We ran optB86b-vdW on cubic perovskite KMnF3 (Pm-3m) (remark: in its own antiferromagnetic order) and found that its net magnetization is 0.00 μB/atom.

We ran LDA on beta-silver iodide and found that its B$_{0}$ is 41 GPa. Experiment gives it a bulk modulus of 24 GPa (295 K).

When double perovskite AgTlCs$_{2}$Br$_{6}$ is calculated with PBE+D3, the formation energy from the elements is -1.05 eV/atom.

We ran LAK on sodium indate (NaInO$_{2}$) (R$\bar{3}$m) and found that its lattice parameter along the a axis is 3.268 Å and its c is 16.264 Å. As measured, it has a = 3.235, c = 16.35 Å (CsCl2I type).